| Formula | Space group | System | Theory | Remark | Result | measured |
|---|---|---|---|---|---|---|
| Sr₄TiRu₃O₁₂ | No. 14 | - | r2SCAN meta-GGA | - | magnetization M 0.30 μB/atom | - |
| TiOs₃ | No. 221 | - | DFT (PBE) | - | crystal density 17.56 g/cc; atomization energy per atom 7.75 eV per atom; density of states at the Fermi level 1.35 per eV per atom | - |
| Rb₃Cr₄O₁₂ | No. 146 | - | r2SCAN+rVV10 | - | theoretical energy gap 2.06 eV | - |
| Mn₃O₅(OH) | No. 31 | - | r2SCAN+U | - | highest magnetic moment on any atom 3.03 μ_B; saturation magnetization 1.31 T; absolute spin polarisation at the Fermi level 100 %; FM stabilisation energy against the most favourable competing order 44 meV per magnetic atom | - |
| K₂IrBrF₅ | No. 63 | - | r2SCAN meta-GGA | - | crystal density 4.30 g/cc; decomposition energy (negative if stable) 23 meV/atom; atomization energy per atom 3.80 eV per atom; density of states at the Fermi level 0.61 per eV per atom | - |
| orthorhombic lanthanum scandate | - | temperature: 300, mass of: La, mass: 70.9 | Boltzmann equation in PET-MAD, on a structure that the potential relaxed and DFT didn't, with La's mass set to 70.9 | - | off-diagonal share of the phonon thermal conductivity at 300 K (BTE, machine-learned force field, mass of one atomic species changed) 11 %; relative contribution of four-phonon processes to the scattering of heat-carrying modes at 300 K, from the Boltzmann transport equation with a machine-learned potential and one element's atomic mass modified 9 %; mean free path Λ50 at which the normalized cumulative κ_lat reaches 0.5 (BTE with an ML potential, one element's mass modified, T = 300 K) 22.7 nm; phonon BTE thermal conductivity in the a direction at 300 K from an ML potential with a modified mass for one atomic species 4.14 W/mK; κL along b at 300 K (BTE, MLIP, one element's mass modified) 5.52 W/mK; κ_lat,c (300 K, BTE, ML potential, mass substitution on one element) 5.63 W/mK | - |
| CsLiRu2O6 | P-31m | - | r2SCAN+rVV10 | - | crystal density 4.58 g/cc; decomposition energy (negative if stable) 10 meV/atom; atomization energy per atom 4.76 eV per atom | - |
| Ti₂CO | No. 12 | - | r2SCAN meta-GGA | - | magnetization M 0.00 μB/atom | - |
| SrCuOCl2 | C2/c | - | r2SCAN meta-GGA | - | magnetization M 0.00 μB/atom | - |
| La₂Sb | No. 139 | - | r2SCAN meta-GGA | - | theoretical energy gap 0.00 eV | band gap = 0 eV (a metal, no gap) |
| K₃Mg₂Ti₂F₁₃ | No. 71 | - | r2SCAN+U | - | magnetization M 0.00 μB/atom | - |
| beta-BaZn₂As₂ | No. 139 | share: 30 | HSE06 with 30% exact exchange | - | HSE06 band gap with 30% exact exchange 0.41 eV | band gap = 0.23 eV (tetragonal ThCr2Si2-type (beta), ceramic, four-probe dc conductivity) |
| MnMoN2 | Pbcm | - | r2SCAN meta-GGA | - | ΔEf -0.63 eV per atom | - |
| TmPtGa | P-62m | - | DFT (PBE) | 4f moments left out | magnetization M 0.00 μB/atom | - |
| TlCrCl3 | Cc | - | r2SCAN+U+rVV10 | - | magnetization M 0.00 μB/atom | - |
| Mn2Ni3Si3 | P63/mcm | - | r2SCAN meta-GGA | the magnetic order is undecided | magnetization M 0.93 μB/atom | - |
| Cu4TiTe4 | P-42m | - | r2SCAN meta-GGA | - | theoretical energy gap 0.43 eV | - |
| NaAu3HfSe4 | P-43m | - | HSE06 hybrid DFT | - | theoretical energy gap 0.95 eV | - |
| NaGaH₄ (sodium gallium hydride) | No. 121 | - | r2SCAN meta-GGA | - | ΔEf -0.16 eV per atom | - |
| Mg₂NF | No. 141 | - | DFT (PBE) | - | ΔEf -1.78 eV per atom | - |
| Th₃HfSb₅ | No. 193 | - | r2SCAN+rVV10 | - | magnetization M 0.00 μB/atom | - |
| YCoIrGa₂ | No. 129 | - | DFT (PBE) | - | ΔEf -0.56 eV per atom | - |
| PbSb(BF₄)F₆ | No. 1 | - | r2SCAN+rVV10 | - | magnetization M 0.00 μB/atom | - |
| ordered CrSI₀.₅Cl₀.₅ | No. 25 | - | r2SCAN+rVV10 | - | crystal density 4.02 g/cc; decomposition energy (negative if stable) 16 meV/atom; atomization energy per atom 3.81 eV per atom | - |
| NaLiMoO₄ | No. 82 | - | r2SCAN meta-GGA | - | theoretical energy gap 4.82 eV | - |
| ordered TaTe₀.₅Se₁.₅ | No. 160 | - | optB86b-vdW | - | crystal density 8.70 g/cc; decomposition energy (negative if stable) 22 meV/atom; density of states at the Fermi level 0.96 per eV per atom | - |
| Na₂Mn₃Cl₈ | No. 166 | - | r2SCAN+U | - | theoretical lowest direct bandgap 4.19 eV | - |
| Cd₂Mn₃O₈ | No. 12 | - | r2SCAN+rVV10 | - | crystal density 5.96 g/cc; decomposition energy (negative if stable) -33 meV/atom; atomization energy per atom 4.66 eV per atom | - |
| ScMnBi₂ | No. 164 | double counting: fixed, kelvin: 600 | PBEsol+DMFT at 600 K with a fixed double counting, paramagnetic | - | charge gap of the paramagnetic DMFT solution 0.0 eV; largest persistent on-site moment along one axis in the paramagnetic DMFT solution 3.8 μ_B; maximum DMFT instantaneous local moment √⟨m_z²⟩ 3.87 μ_B | - |
| YAuPb | F-43m | - | DFT (PBE) | - | magnetization M 0.00 μB/atom | - |
| SrSO₄·2H₂O | No. 15 | - | an optimally tuned hybrid with spin-orbit coupling | - | theoretical energy gap 10.17 eV | - |
| AcFeO₂ | No. 166 | - | r2SCAN+U | - | V/N 19.8 Å3/atom | - |